formula & space group & case & functional & remark & result & experiment \\
\hline
β-WP2 & - & - & GGA-PBEsol & - & volume per atom 14.5 Å³/atom & volume 14.64 Å³/atom (diffraction) \\
La2LuAlO6 & R-3 & -2.25% biaxial strain in the (0001) plane & GGA-PBE & - & ⟨σ_∥⟩ (tension positive) -7.291 GPa & - \\
Mn2NiAuBi2 & R3m & - & GGA-PBE & - & formation energy 0.09 eV atom⁻¹ & - \\
Hg10SSe8Te & No. 8 & - & PET-MAD-S 1.6 (machine-learned potential) & without LO-TO splitting & highest optical phonon frequency at Γ 230 cm⁻¹ & - \\
BaTiO3 & Amm2 & -4.5% biaxial strain in the (010) plane & GW (G0W0 from PBE) & - & theoretical bandgap 3.87 eV & unstrained BaTiO3 (perovskite, P4mm): band gap 3.22 eV \\
InGaAlN3 & No. 156 & - & GGA-PBEsol & - & theoretical bandgap 0.72 eV & - \\
EuSnGe2P3 & No. 26 & - & PBE+U & - & largest atomic spin magnetic moment 6.740 Bohr magnetons & - \\
InAlSb2 & P-4m2 & - & GGA-PBE & - & volume per atom 33.3 Å³/atom & - \\
Zn6S2Se3Te & No. 156 & - & PET-OMAD-S+D3(BJ) (machine-learned potential) & - & volume per atom 21.5 Å³/atom & - \\
rock-salt InAs & Fm-3m & - & GGA-PBEsol & - & DOS within ~0.2 eV of E_F 0.565 states/eV per atom; Fermi-surface average of v_F 8.501 10⁵ m/s & - \\
HgTaO3 & No. 221 & - & GGA-PBE & - & lowest optical phonon frequency at Γ (imaginary shown as negative) -110.5 cm⁻¹ & - \\
Li3Al2 & No. 166 & ε_biax = +2.4% in the (11-20) plane & MACE-MPA-0 (machine-learned potential) & - & volume per atom 16.6 Å³/atom & - \\